Computed values

Compound, Space group, Case, Functional, Remark, Result, measured
trigonal InGaSb2, #156, -, revPBE+D3(BJ), -, volume 31.4 Å³ per atom, -
WMoSe6, Pmma, -, GFN1-xTB (tight binding), doubtful: it relaxed to a cell whose proportions differ from the given one's by over 8%, volume 31.6 Å³ per atom, -
"cubic cobalt(II,III) oxide (Co3O4)", #227, at 1.5 GPa, optB88-vdW, -, magnetic moment 0.00 μB per atom, -
monoclinic PbSiGe, #8, same cell size and shape as SnSiGe, PBE, -, density of states within about 0.2 eV of the Fermi level 0.091 states/eV per atom, -
rhombohedral Ir3Se8, #148, -, r2SCAN, doubtful: it includes the strain energy of another functional's geometry, formation energy -0.35 eV per atom, -
hexagonal Ca3SSe2, #187, -, LDA, doubtful: it includes the strain energy of another functional's geometry, formation energy -2.08 eV per atom, -
high-temperature clinoenstatite (magnesium metasilicate), -, -, HSE06@PBE, -, computed band gap 6.71 eV, "MgSiO3 (enstatite, Pbca): band gap = 8.8 eV (300 K, normal-incidence specular reflectance)"
orthorhombic Co7FeNi8, #69, -, r²SCAN+rVV10, -, magnetic moment 1.38 μB per atom, -
rhombohedral AuAg3In, #160, -, SevenNet-l3i5 (machine-learned potential), -, bulk modulus 77 GPa, -
tetragonal TmCuAs2, #129, -, MACE-MPA-0 (machine-learned potential), not the ground state, volume 18.5 Å³ per atom, "volume = 18.15 Å³/atom (295 K, diffraction)"
W2MoO9, Cmmm, +1% biaxial strain in the (001) plane, PBEsol, -, lattice constant a 7.481 Å; lattice constant b 12.93 Å; lattice constant c 3.798 Å; density 5.494 g/cm³; mean distance to the nearest neighbour 1.907 Å; shortest distance from O to its first shell of neighbours 1.899 Å, -
cubic Al3GaP4, #215, (111) in-plane biaxial strain of -0.8%, PBE, -, electron effective mass 0.64 electron masses, -
SbNb2AsO10, Pm, +2.4% biaxial strain in the (001) plane, r2SCAN, -, longest distance from As to its first shell of neighbours 2.184 Å; strain normal to the (001) plane -1.020 %, -
orthorhombic TaNb2N3, #38, uniaxial [100] strain of +2%, PBE, -, longest distance from N to its first shell of neighbours 2.238 Å; mean transverse strain -0.397 %, -
tetragonal chromium(II) bromide (CrBr2), #136, -, rev-vdW-DF2, -, largest spin moment on one atom 3.681 μB, -
cubic TaIr3, #221, same cell size and shape as FeIr3, PET-OMat-S (machine-learned potential), -, shear modulus (Hill average) 264.0 GPa; Young's modulus (Hill average) 665.7 GPa; elastic constant C11 705.8 GPa; elastic constant C12 342.9 GPa; elastic constant C44 339.5 GPa; Poisson's ratio (Hill average) 0.261, -
Hg2O, Pn-3m, -, PBEsol, -, density 10.15 g/cm³; mean distance to the nearest neighbour 2.229 Å; lattice constant a 5.148 Å; mean distance from the Hg site to its 2 nearest neighbours 2.229 Å, -
10H-zinc sulfide, -, "ε_biax = +1.5% in the (0001) plane, all other strains zero", PBEsol, -, mean distance to the nearest neighbour 2.336 Å; shortest distance from Zn to its first shell of neighbours 2.335 Å; longest distance from Zn to its first shell of neighbours 2.347 Å, -
defect chalcopyrite zinc indium selenide, -, (001) in-plane biaxial strain of +0.75%, PBEsol, without LO-TO splitting, highest zone-center phonon 213 cm⁻¹, -
orthorhombic CoRh2CuAl8, #65, (100) in-plane biaxial strain of -2%, PBE, -, "density of states within about 0.4 eV of the Fermi level 0.429 states/eV per atom; energy relative to the unstrained cell 9.533 meV/atom; mean in-plane stress, positive in tension -4.719 GPa", -
orthorhombic Ba2RuNbO6, #47, -, r2SCAN, -, computed band gap 0.00 eV, -
Mg2Zn3S4Se, R3m, -, LDA, -, electron effective mass 0.16 electron masses, -
monoclinic In2GeSiO7, #8, (001) in-plane biaxial strain of +1%, PBEsol, -, "energy relative to the unstrained cell 0.981 meV/atom; mean in-plane stress, positive in tension 1.561 GPa", -
tetragonal strontium titanate (SrTiO3), #99, at 15 GPa, rigid-ion Morse (force field), -, volume 11.2 Å³ per atom, SrTiO3 (Pm-3m) at ambient pressure: volume = 11.91 Å³/atom (diffraction)